Computed values

Within PBE, LiRuF₆ [R3̄, No. 148] is found to have a ΔEf of -2.12 eV atom⁻¹.
Within r2SCAN+rVV10, Ba4Fe2S4I5 [I4/m] is found to have a density of 4.86 g/cm3, a ΔE vs. competing phases of -50 meV atom⁻¹ and a cohesive energy per atom of 4.34 eV atom⁻¹.
Within an optimally tuned hybrid with spin-orbit coupling, Bi₂InTe₃Cl₃ [R3̄, No. 148] is found to have a computed band-gap energy of 1.50 eV.
Within HSE06, TlAlTe2 [I4/mcm] is found to have a computed direct band gap of 1.01 eV.
Ra2YPaO6 [I4/m] was studied in HSE06, where its computed band-gap energy equals 5.53 eV.
half-Heusler ScRhTe was studied in r²SCAN, where its magnetic moment per atom equals 0.00 μ_B/atom.
Within r²SCAN, V₂MoO₈ [C2/m, No. 12] is found to have a density of 3.94 g/cm3, a ΔE vs. competing phases of 72 meV atom⁻¹ and a cohesive energy per atom of 5.68 eV atom⁻¹.
Within r2SCAN+rVV10, KH₂PO₄ [P1, No. 1] is found to have an average volume per atom of 12.8 Å³/atom. In experiments on KH2PO4 (Fdd2), the volume is 11.85 Å³/atom (diffraction).